Computed values

Ni2AgCuIn8 in P422 / r2SCAN / ΔEf -0.08 eV/atom
MgZrZn2 (110) surface in Fm-3m, thickness t = 16.1 Å / PET-MAD-S 1.6 (machine-learned potential) / surface energy 1.28 J/m^2
Zn3Mo2O9 in P21/m / r2SCAN / ΔEf -1.92 eV/atom
Ta3Re3S11Cl in P1, intermediate pair / rMS-RPBEl / density of states within about 0.4 eV of the Fermi energy 0.272 states/eV per atom
MgCd4S5 in I-4, Te substituting for S (next to 3 Cd and 1 Mg), 20% Te / r2SCAN / length of lattice vector a 9.430 Å / c lattice constant 5.981 Å / average bond length at the dopant site (4 nearest neighbors) 2.791 Å / volume change per atom 7.123 %
scheelite-type ScVO4 in I41/a, Ni substituting for Sc, 1 in 10 / r2SCAN / length of lattice vector a 4.831 Å / c lattice constant 10.66 Å / average bond length at the dopant site (8 nearest neighbors) 2.216 Å / volume change per atom -0.504 %
shcherbinaite (V2O5), selenium-on-oxygen substitution (Se_O) (1-fold site), 1/20 substitution / evGW0@r2SCAN / calculated widest gap in the density of states around EF 3.141 eV / calculated electronic gap between occupied and empty levels 3.141 eV; vs observed: undoped V2O5 (orthorhombic, Pmmn): band gap 2.24 eV (semiconducting state, below transition temperature)
CsLiTlBi in R3m / HSE06 / ΔEf -0.41 eV/atom
LaTaO4 (001) surface in I41/a, thickness t = 5.7 Å / HSE06 / calculated energy gap 5.99 eV
ScIrGa (001) surface in Pnma, thickness t = 3.7 Å / HSE06 / density of states within about 0.2 eV of the Fermi energy 0.319 states/eV per atom
SiBiTe3, neutral silicon-on-bismuth antisite (SiBi) in a sheet, 30-atom host supercell / HISS / VBM depth below vacuum 5.37 eV
Pt4CuAl3 (100) surface in Fmmm, thickness t = 9.9 Å / r2SCAN+SOC (remark: doubtful) / density of states within about 0.2 eV of the Fermi energy 0.381 states/eV per atom
La2Ni4AgP3 in P-4m2, neutral Ag-on-Ni antisite (site 1 of 3), 30-atom cell, from the pure elements / HSE06 (remark: doubtful: it includes the strain energy of another functional's geometry) / energy of formation 1.13 eV
T′-phase La2CuO4, rhodium-on-copper substitution (RhCu), 1/5 substitution / PBEsol / density of states within about 0.4 eV of the Fermi energy 0.252 states/eV per atom / DOS spin polarization near EF -32.01 % / total magnetization of the cell 2.018 μB / largest local magnetic moment (spin contribution) 0.897 μB
CaPd3Si2 in Imm2, As substituting for Si (site 2 of 2), 1 in 12 / HSE06 / density of states within about 0.4 eV of the Fermi energy 0.290 states/eV per atom
Ti3Ge in I4/mmm, gallium-on-germanium substitution (GaGe), 1/9 substitution / SevenNet-0 (machine-learned potential) / energy of substitution 0.37 eV
Cd4ZnS5 (100) surface in Imm2, thickness t = 8.1 Å / Stillinger-Weber (force field) / surface energy 0.95 J/m^2
Sr4Ag in R-3m, palladium-on-silver substitution (PdAg), 1/7 substitution / BEEF-vdW (remark: doubtful: it includes the strain energy of another functional's geometry) / energy of substitution -1.14 eV
CuVO3 in Cm / SevenNet-l3i5 (machine-learned potential) / volume per atom 16.0 A^3/atom
NiAs-type PtSn in P63/mmc, silicon-on-platinum substitution (SiPt), 1/16 substitution / r2SCAN-L / density of states within about 0.4 eV of the Fermi energy 0.403 states/eV per atom
MgAu7Al2 (110) surface in I4/mmm, thickness t = 6.4 Å / HSE06 (remark: doubtful: it includes the strain energy of another functional's geometry) / surface energy 0.93 J/m^2
TiAl3-type Pd3In, lead-on-palladium substitution (PbPd) (site 2 of 2), 1/24 substitution / PBEsol (remark: doubtful) / energy of substitution 1.08 eV
Al4GeSiO10 in Amm2, neutral oxygen monovacancy (VO) (site 2 of 6), relative to the pure elements, supercell of 48 atoms / HSE06 (remark: doubtful: it includes the strain energy of another functional's geometry) / energy of formation 6.88 eV
SrCa3O4 in Pm-3m, rubidium-on-strontium substitution (RbSr), 1/8 substitution / optB88-vdW / total magnetization of the cell 1 μB / largest local magnetic moment (spin contribution) 0.154 μB
chloromagnesite (MgCl2), sheet, 2-layer / PBEsol+D3 / cleavage energy 0.20 J/m^2
BaPd2Ge (11-20) surface in R-3m, thickness t = 6.5 Å / rMS-RPBEl (remark: doubtful: it includes the strain energy of another functional's geometry) / surface energy 0.78 J/m^2
CsNa2TaSeS3 in Cm / PBEsol / bulk modulus B 19 GPa
Ti4CrAlN2 (11-20) surface in P-6m2, thickness t = 5.9 Å / HSE06 (remark: doubtful) / net spin moment 0.17 μB/atom
PtAg2Cu3 (110) surface in Pmmm, thickness t = 4.4 Å / r2SCAN+SOC (remark: doubtful) / electron work function 4.88 eV
Ag2GeS3 (100) surface in Imm2, thickness t = 7.6 Å / mBEEF (remark: doubtful: it includes the strain energy of another functional's geometry) / surface energy 0.14 J/m^2
Cu2HgI4 in P-42m, gallium-on-mercury substitution (GaHg), 1/4 substitution / EV93 / calculated widest gap in the density of states around EF 1.077 eV / calculated electronic gap between occupied and empty levels 0.000 eV; vs observed: Cu2HgI4 (I-42m): band gap 1.96 eV (film, optical measurement)
CdTe / bond-order (force field) / volume per atom 34.1 A^3/atom; vs observed: volume 34.01 Å³/atom (diffraction)